DFT results

Task: estimate the rSCAN result for PbTlI3 [Pm-3m, no. 221].
Answer: lowest Γ-point phonon frequency excluding acoustic modes (imaginary reported as negative) -36.38 cm^-1

Q: What does rev-vdW-DF2 give for InCuO2 [P63/mmc, no. 194] (keeping the CuGaO2 lattice)?
A: The computed min. direct gap is 1.305 eV.

Task: estimate the rigid-ion Morse (force field) result for SnMgSi2O7 [C2, no. 5].
Answer: volume 11.5 Å³/atom

Q: What does PBE+D3(BJ) give for ReMo2TaS8 [Imm2, no. 44]?
A: The hole effective mass (harmonic mean over directions) is 0.709 m0.

Task: estimate the LDA result for ordered PbSnTe0.5S0.5Se [P4/mmm, no. 123] (+1.5% biaxial strain parallel to (100), zero out-of-plane strain).
Answer: energy relative to the unstrained structure 4.872 meV/atom and mean in-plane stress σ∥ (positive = tensile) 1.834 GPa

Task: estimate the SevenNet-0 (machine-learned potential) result for Mo5CrN6 [C2/m].
Answer: formation enthalpy -0.47 eV atom⁻¹

Q: What does PBE give for WReS4 [P-6m2, no. 187] (keeping the TaWS4 lattice)?
A: The magnetic moment per atom is 0.10 μ_B/atom.

Q: What does BLYP give for Ni3Sn [Pmmn]?
A: The volume is 13.8 Å³/atom.
When Ni3Sn (Fm-3m) is measured, the volume is 13.37 Å³/atom (diffraction).